1. CrSeS (space group #156): SCAN+rVV10 atomic volume 18.9 Å³ per atom
2. Ta3Co7FeAl (space group #156): hybrid DFT (HSE06) calculated band gap 0.00 eV
3. zirconium(IV) molybdate (space group #164), at p = 1.5 GPa: rev-vdW-DF2 calculated lowest direct band-gap energy E_dir 3.204 eV
4. Ti3MoCoAl5 (space group #99): PET-OMat-S (machine-learned potential) elastic constant C44 108.6 GPa, VRH Poisson's ratio 0.287, vL (polycrystal) 6.642 km/s, aggregate shear-wave velocity VS 3.631 km/s, θD from the mean sound velocity 487.6 K
5. C2H6Hg (space group P21/c): r²SCAN+D3(BJ) electron effective mass m* 0.84 mₑ
6. Ag2Cr2SnS6 (space group C2/m), C2/m order with 67% unlike pairs: PBEsol+DMFT largest lasting magnetic moment of any d shell in the paramagnetic regime 3.108 Bohr magnetons, highest instantaneous on-site magnetic moment of the d electrons 3.321 Bohr magnetons
7. wurtzite ZnSe (space group P63mc): hybrid DFT (HSE06) lattice parameter a 4.026 angstrom, cell parameter along the c axis 6.605 angstrom, ρ_calc 5.170 g/cc, nearest-neighbor distance averaged over all atoms 2.468 angstrom, shortest Se–neighbor distance in the first coordination shell 2.468 angstrom, maximum distance from Se to its first-shell neighbors 2.473 angstrom; vs experiment: a = 4.003, c = 6.54 Å (single crystal), density = 5.266 g/cm³ (wurtzite)
8. LuSc2InN4 (space group P2/m): DFT (r2SCAN) formation energy from the elements -1.59 eV/atom
9. Hf2TiCrN4 (space group Pmm2), -0.8% biaxial strain in the (100) plane: hybrid DFT (HSE06) calculated band gap 0.00 eV
10. TiWCo6 (space group #225): DFT (PBEsol) VRH Poisson's ratio 0.261, vL (polycrystal) 6.653 km/s, aggregate shear-wave velocity VS 3.785 km/s, θD from the mean sound velocity 562.7 K
11. Ruddlesden-Popper Ba2SnO4 (space group I4/mmm), +2% uniaxial strain along [110]: rigid-ion Morse (force field) strain energy 3.362 meV/atom, uniaxial stress σ (positive in tension) 3.243 GPa
12. MnCo5Ga2 (space group #139), (110) in-plane biaxial strain of +2%, no out-of-plane cell relaxation: PET-OMat-S (machine-learned potential) strain energy 9.921 meV/atom, mean in-plane stress σ∥ (positive = tensile) 6.533 GPa
13. arsenic(II) sulfide (space group #225): rev-vdW-DF2 atomic volume 19.1 Å³ per atom; vs experiment: AsS (P21/c): volume = 25.21 Å³/atom (diffraction)
14. Ta2Cu (space group #69): MACE-MPA-0 (machine-learned potential) lowest zone-center optical phonon frequency (negative if imaginary) 64.57 cm^-1
15. Y4GeSe3 (space group #13), in the Sc4GeSe3 lattice: DFT (r2SCAN) density of states N(E) averaged over approximately EF ± 0.4 eV 0.282 states/eV per atom
16. MgZn6Te7 (space group #160): DFT (r2SCAN) atomic volume 29.3 Å³ per atom